Computed values

Cd3MgSe2Te2 in P3m1 by HSE06@PBE => calculated Eg 1.2 eV
B33 ZrNi in Cmcm, ε_biax = -2.4% in the (001) plane by r²SCAN => unit-cell edge length a 3.191 Å, length of lattice vector b 9.763 Å, unit cell dimension c 4.160 Å, density ρ 7.683 g/cc, average nearest-neighbor distance 2.658 Å, shortest Ni–X distance (X in the first shell) 2.638 Å; vs measured: ZrNi (Cmcm): a = 3.268, c = 4.101 Å (on the paper's own axes)
Ba3ZrHf2O9 in P4/mmm by GGA-PBE (remark: doubtful: it includes the strain energy of another functional's geometry) => ΔHf -3.3 eV/atom
SnReSe4 in P2/m by GGA-PBE => net magnetic moment μ 0.2 μ_B/atom
Cd2SSe in P-4m2 by LAK => ΔHf -0.9 eV/atom
Fe4Co in Fmmm, uniaxially strained by +3% along [100] by GGA-PBEsol => net magnetic moment μ 2.2 μ_B/atom
HfWO5 in Pmn21, at 4 GPa by HSE06@PBE => calculated Eg 2.5 eV
Lu2TaNbO8 in P2 by LAK => orientationally averaged effective hole mass (harmonic average) 1.803 m_0
W5Mo2 in I4/mmm, ε_biax = +1.2% in the (001) plane by GGA-PBEsol => calculated Eg 0.0 eV
SiC in Imm2 by GGA-PBE (remark: without LO-TO splitting) => top zone-centre optical mode 886 1/cm; vs measured: SiC (3C (zinc blende), F-43m): highest zone-centre phonon 797.5 cm⁻¹ (292 K, FTIR reflectance)
Co4GeSi3 in P21, uniaxial ε_[010] = +3.6%, ε⊥ = 0 by DFT-LDA => N(E) within ~0.4 eV of EF 0.598 states/eV per atom
Al2SbAs in P3m1 by r2SCAN+rVV10 => lowest zone-center optical phonon frequency (negative if imaginary) 59.66 1/cm
SiO2 in C2, -1.5% biaxial strain in the (001) plane by PET-OMat-S+D3(BJ) (machine-learned potential) => V/N 17 Å³ per atom; vs measured: unstrained SiO2 (P3221): volume 12.56 Å³/atom (298 K, diffraction)
cubic perovskite barium titanium oxide by optB86b-vdW => electron band mass 0.57 m_0; vs measured: BaTiO3 (P4mm): electron mass 6.5 m_e
PbZnS2 in P3m1 by HSE06@PBE => calculated Eg 1.4 eV
Cs2AgAlF6 in Fm-3m by GGA-PBE => Hill-averaged shear modulus GH 9.52 GPa, Young's modulus E in the Hill approximation 26.49 GPa, elastic modulus C11 47.45 GPa, elastic modulus C12 36.90 GPa, elastic modulus C44 14.13 GPa
ZrSiTe (zirconium silicon telluride) in P4/nmm by rev-vdW-DF2 (remark: doubtful) => N(E) within ~0.2 eV of EF 0.194 states/eV per atom
Hg4S2SeTe in P3m1, P3m1 order with 30% unlike pairs by GGA-PBE => calculated Eg 0.0 eV
Hf2GeSiO8 in I-4 by GGA-PBEsol (remark: doubtful: it includes the strain energy of another functional's geometry) => ΔHf -2.9 eV/atom
HfCoNiSi2 in F222, F222-type ordering by GGA-PBE => N(E) within ~0.4 eV of EF 0.648 states/eV per atom, total energy with respect to the I-4m2-ordered phase -5.077 meV/atom
MgCdSn2O6 in Pmn21, ε_biax = +0.75% in the (001) plane by GGA-PBEsol => electron band mass 0.21 m_0
Ga3AlN4 in Pm, ε_biax = -2% in the (001) plane by SevenNet-l3i5 (machine-learned potential) => ΔE vs. the undeformed cell 10.27 meV/atom, mean in-plane stress σ∥ (positive = tensile) -7.326 GPa
simple cubic elemental bismuth by RPBE+D3 => elastic modulus C44 6.28 GPa, ν_VRH 0.331; vs measured: Bi (R-3m): Poisson's ratio 0.33 (isotropic)
MgHgO2 in P3m1 by PET-OMat-S (machine-learned potential) => Hill-averaged shear modulus GH 29.79 GPa, Young's modulus E in the Hill approximation 80.48 GPa, elastic modulus C11 118.2 GPa, elastic modulus C12 70.58 GPa, elastic modulus C13 59.30 GPa, elastic modulus C33 211.3 GPa